DFT results

Task: estimate the r²SCAN result for the (10-11) CaZn₅ surface in No. 191 (outermost layer CaZn₂, subsurface Zn).
Answer: work function φ 3.43 eV

Q: What does r²SCAN give for the (100) CaMg₄Au surface in No. 51 (outermost layer Mg, subsurface Mg and CaMgAu)?
A: The work function φ is 3.28 eV.

Task: estimate the r²SCAN result for the (10-10) surface of Hf in P6/mmm (ending in Hf over Hf).
Answer: work function φ 3.32 eV
As measured, Hf (P63/mmc) has a work function of 3.53 eV (thermionic).

Q: What does r²SCAN give for the (101) surface of Y2NbRu2 in Immm (ending in Nb over Y)?
A: The work function φ is 3.16 eV.

Q: What does r²SCAN give for the (110) Fe₃Co surface in No. 123 (outermost layer 2 Fe, subsurface FeCo)?
A: The work function φ is 3.72 eV.

Q: What does r²SCAN give for the (10-11) NiAs-type PtSn surface (outermost layer Sn, subsurface Pt)?
A: The work function φ is 4.45 eV.

Q: What does r²SCAN give for the (100) surface of cubic perovskite SrCrO3 in Pm-3m (ending in CrO2 over SrO)?
A: The work function φ is 5.24 eV.

Task: estimate the r²SCAN result for the (100) surface of TbAl2 in Fd-3m (ending in 2 Al over Tb).
Answer: work function φ 4.13 eV

Task: estimate the r²SCAN result for the (001) LaFe₂AsN surface in No. 63 (outermost layer LaAs, subsurface Fe).
Answer: work function φ 2.89 eV

Task: estimate the r²SCAN result for the (111) surface of Au2HfAl in Fm-3m (ending in Au over Hf).
Answer: work function φ 4.73 eV

Q: What does r²SCAN give for the (010) Nb₃B₃C surface in No. 63 (outermost layer Nb, subsurface B)?
A: The work function φ is 4.03 eV.

Q: What does r²SCAN give for the (211) surface of Nb in Im-3m (ending in Nb over Nb)?
A: The work function φ is 3.81 eV.
Experiment gives the (211) surface of Nb (Im-3m) a work function of 4.45 eV ((211) face).

Q: What does r²SCAN give for the (100) A15 Nb₃Te surface (outermost layer a half layer of Nb, subsurface Nb₂Te)?
A: The work function φ is 3.76 eV.

Task: estimate the r²SCAN result for the (103) MnCo₂Al₃ surface in No. 123 (outermost layer MnCo₂Al₃, subsurface MnCo₂Al₃).
Answer: work function φ 4.71 eV

Q: What does r²SCAN give for the (10-10) Mg₂AuAl surface in No. 194 (outermost layer Mg₂Au, subsurface Mg₂Au)?
A: The work function φ is 3.71 eV.

Q: What does r²SCAN give for the (101) LaIr₂SnP surface in No. 129 (outermost layer La, subsurface IrP)?
A: The work function φ is 3.02 eV.